First-principles data

AM05 run on rock-salt HfN in Fm-3m finished: C44 = 122.3 GPa, ν (Hill average) = 0.257, polycrystalline longitudinal sound velocity = 6.052 km/s, isotropic aggregate VS = 3.463 km/s, Debye temperature (elastic) = 509.8 K [experiment: C44 = 150 GPa (rock salt), Poisson's ratio = 0.25 (cubic), Debye temperature = 421 K (calorimetric)]
DFT (PBEsol) run on FeS in Fm-3m (remark: not the ground state) finished: C44 = 11.69 GPa, largest atomic spin magnetic moment = 2.479 μ_B [experiment: FeS (hexagonal): ordered moment = 4 μB (for Fe, neutron diffraction)]
DFT (PBEsol) run on AlAs in F-43m, constrained to the AlP lattice (remark: without LO-TO splitting) finished: top zone-centre optical mode = 402 cm-1 [experiment: unstrained AlAs (zinc blende, F-43m): highest zone-centre phonon = 363 cm⁻¹ (Raman)]
DFT (PBE) run on HfRuSi2 in Pmma finished: crystal density = 8.896 g cm⁻³, nearest-neighbor distance averaged over all atoms = 2.533 Å, a-axis length = 7.611 Å, lattice parameter b = 3.008 Å, unit cell dimension c = 5.474 Å, average distance from the Ru site to its 6 nearest neighbors = 2.508 Å
DFT (PBE) run on ordered Mg0.5Hg0.5Se in P3m1 (remark: without LO-TO splitting) finished: top zone-centre optical mode = 255 cm-1
DFT (PBE) run on TiCr2Ga6 in C222 finished: E_f = 0.00 eV per atom
DFT (PBEsol) run on MoNi in R-3m finished: volume = 13.1 A^3/atom
DFT (PBE) run on Zn2Sc2O5 in P6_3/mmc, -1.5% isotropic strain within the (11-20) plane finished: strain component in the direction normal to (11-20) = 1.502 %
DFT (PBEsol) run on wurtzite InSb finished: volume = 34.4 A^3/atom [experiment: InSb (F-43m): volume = 33.85 Å³/atom (diffraction)]
hybrid DFT (HSE06) run on ZrCu3O4 in P2/m, at p = 1.5 GPa finished: net magnetic moment μ = 0.12 Bohr magnetons per atom
GFN1-xTB (tight binding) run on NbMoSe4, 2D form finished: electronic density of states near the Fermi level (within about 0.2 eV) = 0.731 states/eV per atom
PBE+U run on RbFeMo2O8 in P-3m1, under uniaxial strain of +3% in the [1-100] direction finished: largest atomic spin magnetic moment = 4.095 μ_B [experiment: unstrained RbFeMo2O8 (P-3): ordered moment = 3.9 μB (for Fe)]
DFT (PBEsol) run on InGa4Sb5 in R3m, -0.5% uniaxial strain along [0001] finished: strain energy = 0.232 meV/atom, uniaxial normal stress (compression negative) = -0.423 GPa
DFT (PBEsol) run on ZrSiO4 in P4/nbm finished: E_f = -3.15 eV per atom [experiment: ZrSiO4 (zircon, I41/amd): formation enthalpy = -2033.4 kJ/mol (298 K)]
DFT (r2SCAN) run on Au5HI4 in I4/mmm (remark: doubtful: it includes the strain energy of another functional's geometry) finished: E_f = -0.01 eV per atom
DFT (PBE) run on ordered Ga0.625Al0.375N in Cm, ordering with Cm symmetry, 50% of pairs unlike finished: theoretical direct band gap = 2.500 eV
DFT (PBE) run on ordered Ge1.5Si1.5N4 in Pm, +0.8% isotropic strain within the (001) plane finished: theoretical bandgap energy = 2.99 eV
MACE-MPA-0 (machine-learned potential) run on NaO4I in F-43m finished: E_f = -0.62 eV per atom [experiment: NaO4I (I41/a): formation enthalpy = -429 kJ/mol (298 K)]
MACE-MPA-0 (machine-learned potential) run on ordered Cd3As1.5Sb0.5 in R-3m (remark: without LO-TO splitting) finished: top zone-centre optical mode = 156 cm-1
PBE0@PBE run on SrIn2SbP in P6_3mc, uniaxially strained by +1.5% along [0001], zero transverse strain (remark: doubtful: the step to a band edge, which was taken from another method's bands, may not hold here) finished: theoretical bandgap energy = 0.54 eV
DFT (r2SCAN) run on InGa2AlSb4 in R3m, -3% isotropic strain within the (0001) plane finished: a-axis length = 4.287 Å, unit cell dimension c = 44.06 Å, crystal density = 5.458 g cm⁻³, nearest-neighbor distance averaged over all atoms = 2.653 Å, minimum first-shell coordination distance d_min of Al = 2.642 Å, maximum distance from Al to its first-shell neighbors = 2.657 Å
SevenNet-l3i5 (machine-learned potential) run on cubic perovskite PbSnO3, at p = 5 GPa finished: B0 = 157 GPa
DFT (PBEsol) run on GaSe, 2D form, uniaxially strained by +1.6% along a shortest lattice vector, transverse dimensions unchanged finished: nearest-neighbor distance averaged over all atoms = 2.457 Å, vertical height h between the lowest and highest atoms = 4.782 Å, minimum first-shell coordination distance d_min of Se = 2.471 Å, maximum distance from Se to its first-shell neighbors = 2.480 Å
DFT (r2SCAN) run on In3P2As in P3m1 finished: volume = 26.6 A^3/atom
MACE-MPA-0 (machine-learned potential) run on NaAg2 in Fd-3m, at p = 2.5 GPa finished: Hill shear modulus = 23.45 GPa, Hill Young's modulus EH = 61.16 GPa, C11 = 74.29 GPa, C12 = 40.91 GPa, C44 = 29.45 GPa, ν (Hill average) = 0.304
DFT-LDA run on CrPt2CoO4 in P-1 finished: electronic density of states near the Fermi level (within about 0.4 eV) = 0.309 states/eV per atom, largest atomic spin magnetic moment = 2.507 μ_B
DFT (r2SCAN) run on TiSi2C3 in I-4m2 finished: E_f = -0.23 eV per atom
HSE06@PBE run on Pb2Zn2SeSTe2 in P3m1 finished: theoretical bandgap energy = 1.05 eV
SevenNet-l3i5 (machine-learned potential) run on hcp Pd in P63/mmc (remark: without LO-TO splitting) finished: top zone-centre optical mode = 191 cm-1
PBE0@PBE run on SrH2 in Pnma, constrained to the BaH2 lattice finished: theoretical direct band gap = 5.504 eV
DFT (r2SCAN) run on ordered W0.5Mo0.5Si2 in C2/m, +2.25% isotropic strain within the (001) plane finished: electronic density of states near the Fermi level (within about 0.2 eV) = 0.095 states/eV per atom
PBE+U run on Gd3Au6Al2 in Im-3m finished: volume = 22.1 A^3/atom